Simulation summary

According to HSE06 hybrid DFT, a neutral vacancy on the Ag sublattice (4-fold site) in Ag5F3Br2 [C2/m] (30-atom cell) has a calculated max. energy gap near EF of 1.652 eV and a calculated gap between the highest occupied and lowest unoccupied levels of 0.000 eV.

According to HSE06 hybrid DFT, a neutral Te vacancy (site 6 of 8) in BeCd2Zn5Te8 [R3m] (48-atom cell) has a calculated max. energy gap near EF of 1.508 eV and a calculated gap between the highest occupied and lowest unoccupied levels of 1.508 eV.

At the HSE06 hybrid DFT level, Ag-site Ga in chalcopyrite AgAlTe2 (1 in 8) shows a calculated max. energy gap near EF of 0.714 eV and a calculated gap between the highest occupied and lowest unoccupied levels of 0.714 eV. Experimentally, undoped AgAlTe2 (I-42d) has a band gap of 2.3 eV.

At the HISS level, RbCrSnSe4 [Pm] shows a calculated max. energy gap near EF of 0.900 eV, a calculated gap between the highest occupied and lowest unoccupied levels of 0.900 eV and a largest single-site spin moment (m_max) of 3.208 Bohr magnetons.

According to r2SCAN meta-GGA, Ni3Se4O10Cl2 [C2/m] (remark: not the ground state) has a calculated max. energy gap near EF of 2.570 eV and a calculated gap between the highest occupied and lowest unoccupied levels of 2.570 eV.

According to HSE06 hybrid DFT, a neutral vacancy on the Pd sublattice in YAgPd6O8 [Pm-3] (32-atom cell) has a calculated max. energy gap near EF of 0.688 eV and a calculated gap between the highest occupied and lowest unoccupied levels of 0.000 eV.

According to r2SCAN meta-GGA, P substituting for Se in YSeF [Pnma] (1 in 8) has a calculated max. energy gap near EF of 1.838 eV and a calculated gap between the highest occupied and lowest unoccupied levels of 0.291 eV.

According to TASK, Si-site Li (site 1 of 2) in 4H-SiC (1 in 16) (remark: doubtful: the moment doesn't fit the electron count, so bands are partly filled on this k-mesh) has a calculated max. energy gap near EF of 1.198 eV and a calculated gap between the highest occupied and lowest unoccupied levels of 0.000 eV. As measured, undoped SiC (4H polytype, P63mc) has a band gap of 3.26 eV.

At the HSE06 hybrid DFT level, Cl substituting for Se in CdAl2S3Se [P1] (1 in 5) shows a calculated max. energy gap near EF of 3.213 eV and a calculated gap between the highest occupied and lowest unoccupied levels of 0.000 eV.

According to N12, Cd-site Ga in Mg2CdZnS4 [I-42m] (1 in 4) has a calculated max. energy gap near EF of 2.052 eV and a calculated gap between the highest occupied and lowest unoccupied levels of 0.000 eV.

At the HSE06 hybrid DFT level, rhombohedral silver fulminate (AgNCO) shows a calculated max. energy gap near EF of 4.232 eV and a calculated gap between the highest occupied and lowest unoccupied levels of 4.232 eV.

At the r2SCANh+SOC level, S-site Se (site 2 of 3) in wurtzite-stannite Cu2HgGeS4 [Pmn21] (1 in 16) shows a calculated max. energy gap near EF of 1.023 eV and a calculated gap between the highest occupied and lowest unoccupied levels of 1.023 eV. When undoped Cu2HgGeS4 (high-temperature orthorhombic, Pmn21) is measured, the band gap is 1.6 eV.

At the HSE06 hybrid DFT level, Mg2VO3 [Immm] shows a calculated max. energy gap near EF of 3.293 eV, a calculated gap between the highest occupied and lowest unoccupied levels of 3.293 eV and a largest single-site spin moment (m_max) of 2.336 Bohr magnetons.

According to HSE06 hybrid DFT, K-site Na in KAcCl4 [P4/mmm] (25% Na) has a calculated max. energy gap near EF of 5.820 eV and a calculated gap between the highest occupied and lowest unoccupied levels of 5.820 eV.

According to B1WC, MgInGaTe4 [I-4] has a calculated max. energy gap near EF of 2.173 eV and a calculated gap between the highest occupied and lowest unoccupied levels of 2.173 eV.

According to HSE06 hybrid DFT, Ge-site Sb in YAlGeO5 [Pbam] (1 in 4) has a calculated max. energy gap near EF of 2.550 eV, a calculated gap between the highest occupied and lowest unoccupied levels of 1.453 eV, a total magnetization of the cell of 1 Bohr magnetons and a largest single-site spin moment (m_max) of 0.141 Bohr magnetons.

At the HSE06 hybrid DFT level, Ga-site Be in Ga2S2Te [I41md] (1 in 16) shows a calculated max. energy gap near EF of 2.363 eV, a calculated gap between the highest occupied and lowest unoccupied levels of 0.558 eV, a total magnetization of the cell of 1 Bohr magnetons and a largest single-site spin moment (m_max) of 0.444 Bohr magnetons.

According to r2SCAN meta-GGA, a sheet of Sn2TeSe6 has a calculated max. energy gap near EF of 0.785 eV and a calculated gap between the highest occupied and lowest unoccupied levels of 0.785 eV.

According to HSE06 hybrid DFT, Cd6HgS5Se2 [R3m] has a calculated max. energy gap near EF of 1.000 eV and a calculated gap between the highest occupied and lowest unoccupied levels of 1.000 eV.

According to DFT-LDA, Ga2S3 [Cm] has a calculated max. energy gap near EF of 1.251 eV and a calculated gap between the highest occupied and lowest unoccupied levels of 1.251 eV. Experimentally, Ga2S3 (monoclinic, Cc) has a band gap of 3.05 eV (single crystal, 300 K, thermoreflectance).

According to r2SCAN meta-GGA, a neutral vacancy on the O sublattice (site 4 of 5) in Cs2Se2O5 [P1] (27-atom cell) has a calculated max. energy gap near EF of 2.284 eV and a calculated gap between the highest occupied and lowest unoccupied levels of 2.284 eV.

At the HSE06 hybrid DFT level, chalcopyrite CdSnAs2 shows a calculated max. energy gap near EF of 0.243 eV and a calculated gap between the highest occupied and lowest unoccupied levels of 0.243 eV. Experiment gives it a band gap of 0.26 eV (chalcopyrite, 298 K).

At the HSE06+D3(BJ) level, SO3 [P21/c] shows a calculated max. energy gap near EF of 7.439 eV and a calculated gap between the highest occupied and lowest unoccupied levels of 7.439 eV.

According to HSE06 hybrid DFT, Mo substituting for In in wurtzite InN [P63mc] (1 in 18) (remark: doubtful: the moment doesn't fit the electron count, so bands are partly filled on this k-mesh) has a calculated max. energy gap near EF of 0.837 eV, a calculated gap between the highest occupied and lowest unoccupied levels of 0.000 eV, a total magnetization of the cell of 2 Bohr magnetons and a largest single-site spin moment (m_max) of 1.572 Bohr magnetons. Experimentally, undoped InN (P63mc) has a band gap of 0.7 eV (approximate).

According to HISS, Ba2BiTaO6 [R-3] has a calculated max. energy gap near EF of 4.145 eV and a calculated gap between the highest occupied and lowest unoccupied levels of 4.145 eV. Experiment gives Ba2BiTaO6 (R-3) a band gap of 3.2 eV (film, 40 nm, optical absorption).

According to r2SCAN+rVV10, Fe-site Br in LiLa2FeO6 [R-3] (1 in 4) (remark: not the ground state; doubtful) has a calculated max. energy gap near EF of 0.495 eV.

According to HISS, Ga3AlNAs3 [Pmm2] has a calculated max. energy gap near EF of 1.004 eV and a calculated gap between the highest occupied and lowest unoccupied levels of 1.004 eV.

According to HSE06 hybrid DFT, Cs6Li9SBr14 [Cm] has a calculated max. energy gap near EF of 2.666 eV, a calculated gap between the highest occupied and lowest unoccupied levels of 2.317 eV and a largest single-site spin moment (m_max) of 0.576 Bohr magnetons.

At the DD-RSH-CAM level, O-site N (next to 2 Al and 1 V) in AlVO4 [Pnc2] (1 in 16) shows a calculated max. energy gap near EF of 3.490 eV, a calculated gap between the highest occupied and lowest unoccupied levels of 3.490 eV, a total magnetization of the cell of 1 Bohr magnetons and a largest single-site spin moment (m_max) of 0.753 Bohr magnetons.

At the optB88-vdW level, a neutral Zn antisite on the S site in H2ZnSO5 [C2/c] (36-atom cell) shows a calculated max. energy gap near EF of 4.103 eV and a calculated gap between the highest occupied and lowest unoccupied levels of 0.000 eV.

At the GAM level, MgHg2Zn2Te5 [I-4m2] shows a calculated max. energy gap near EF of 0.489 eV and a calculated gap between the highest occupied and lowest unoccupied levels of 0.489 eV.

According to DD-PBE0, beta-Bi2Ti4O11 has a calculated max. energy gap near EF of 3.501 eV and a calculated gap between the highest occupied and lowest unoccupied levels of 3.501 eV. When Bi2Ti4O11 (monoclinic, C2/c) is measured, the optical gap is 3.24 eV (powder, UV-Vis diffuse reflectance).